First-principles data

Crystal & Symmetry & System & Method & Remark & Result & lab value \\
\hline
Al$_{5}$InPSb$_{5}$ & P3m1 & - & PBEsol0 & - & computed minimum direct band gap 1.107 eV & - \\
Cl$_{2}$HNa & Pnnm & uniaxially strained by +4.5% along [010] & DFT-LDA & doubtful & harmonic mean of the directional hole effective masses 1.359 mₑ & - \\
chloranil (C$_{6}$Cl$_{4}$O$_{2}$) & - & biaxial ε$_{∥}$ = +1.5%, (001) plane & r2SCAN+D3(BJ) & - & atomic volume 16.8 Å3/atom & unstrained C6Cl4O2 (P21/c): volume = 16.71 Å³/atom (123 K, diffraction) \\
MgPd3 & Pmmn & at 12 GPa & PET-OMat-S (machine-learned potential) & - & atomic volume 14.5 Å3/atom & - \\
Al$_{4}$In$_{2}$N$_{3}$P$_{3}$ & P3m1 & - & r2SCAN meta-GGA & - & density of electronic states g(E) within roughly 0.4 eV on either side of the Fermi level 0.041 states/eV per atom & - \\
Mn2BiSb3 & Fmm2 & on the lattice of Ti2BiSb3 & DFT (PBEsol) & - & density of electronic states g(E) within roughly 0.2 eV on either side of the Fermi level 0.573 states/eV per atom; electron spin polarization in an energy window around E$_{F}$ -1.42 %; maximum spin magnetic moment on a single atom 3.113 μB & - \\
Cu2HgSiSe4 & Pmn21 & - & r2SCAN meta-GGA & - & lattice parameter along the a axis 8.047 Å; b 6.806 Å; lattice constant c 6.592 Å; density ρ 6.178 g/cc; mean NN distance 2.373 Å & density = 6.248 g/cm³ (wurtz-stannite, 300 K, X-ray) \\
Pt₃ReS₈ & No. 12 & - & r2SCAN+rVV10 & - & density ρ 7.680 g/cc; mean NN distance 2.385 Å; lattice parameter along the a axis 21.49 Å; b 3.457 Å; lattice constant c 6.212 Å; angle β between the conventional lattice vectors a and c 105.6 ° & - \\
antifluorite potassium hexachlororhenate & Fm$\bar{3}$m & - & DFT (PBEsol) & not the ground state & atomic volume 25.9 Å3/atom & volume = 26.64 Å³/atom (diffraction) \\
Co$_{5}$Zr & P6/mmm & - & MACE-MPA-0 (machine-learned potential) & - & Debye temperature from elastic wave velocities 432.2 K & - \\
lanthanum disilicate & C2/m & P = 10 GPa & DFT (PBEsol) & - & onset of the high-absorption region (α ≥ 10/μm) 5.721 eV; 589 nm reflectivity 10.46 %; refractive index at 589 nm 1.956; k at 589 nm 0.000; refractive index at 193 nm 2.394; k at 193 nm 0.607 & La2Si2O7 (phase not stated) at ambient pressure: refractive index = 1.752 (at 589 nm, least principal value) \\
CaF$_{6}$Mn & P312 & - & r2SCAN meta-GGA & - & K$_{0}$ 46 GPa & - \\
Fe3CoPd2Ni6 & P4mm & +1.5% biaxial strain in the (110) plane & PET-OMat-S (machine-learned potential) & - & atomic volume 12.1 Å3/atom & - \\
AuCl$_{6}$Cs$_{2}$Rh & Fm$\bar{3}$m & - & DFT (PBEsol) & - & minimum optical phonon frequency ω$_{min}$ at the Γ point (imaginary modes negative) 47.42 cm-1; 589 nm reflectivity 50.37 %; refractive index at 589 nm 1.373; k at 589 nm 2.331; refractive index at 193 nm 2.126; k at 193 nm 0.418 & - \\
Mg5CrNi2O8 & P4/mmm & - & HSE06 hybrid DFT & doubtful: it includes the strain energy of another functional's geometry & heat of formation -2.31 eV atom⁻¹ & - \\
magnesium orthotitanate & P$\bar{3}$m1 & in the Mg$_{2}$SiO$_{4}$ lattice & DFT (PBEsol) & - & total (electronic + ionic) dielectric constant 8.2 & unstrained Mg2TiO4 (Fd-3m): static permittivity = 16 (ceramic) \\
Al$_{3}$Co$_{4}$Ti$_{2}$ & P$\bar{3}$m1 & - & DFT-LDA & - & total magnetic moment per atom 0.00 μB/atom & - \\
Co$_{2}$CuIn$_{2}$ & I4/mmm & - & PET-OMat-S (machine-learned potential) & - & atomic volume 15.3 Å3/atom & - \\
Ag$_{2}$CaSe$_{4}$ & I4$_{1}$/a & P = 3 GPa & PET-MAD-S 1.6 (machine-learned potential) & doubtful: it relaxed to a cell whose proportions differ from the given one's by over 8% & atomic volume 23.6 Å3/atom & - \\
Cu$_{5}$Ge & R32 & uniaxially strained by -0.75% along [11$\bar{2}$0] & DFT (PBEsol) & - & density of electronic states g(E) within roughly 0.2 eV on either side of the Fermi level 0.277 states/eV per atom; strain energy 0.246 meV/atom; uniaxial tensile stress (negative in compression) -0.921 GPa & - \\
BrI$_{2}$Na$_{3}$ & Cm & - & MACE-MPA-0 (machine-learned potential) & - & atomic volume 42.5 Å3/atom & - \\
MgPbS$_{2}$ & I$\bar{4}$2d & - & HSE06 hybrid DFT & - & computed minimum direct band gap 2.561 eV; harmonic mean of the directional hole effective masses 0.734 mₑ & - \\
LiNaO$_{6}$Ta$_{2}$ & Amm2 & - & r2SCAN+rVV10 & - & effective mass of electrons 0.48 mₑ & - \\
Bi$_{5}$Cu$_{4}$Y$_{2}$ & I4/mmm & - & DFT (PBEsol) & - & heat of formation -0.23 eV atom⁻¹ & - \\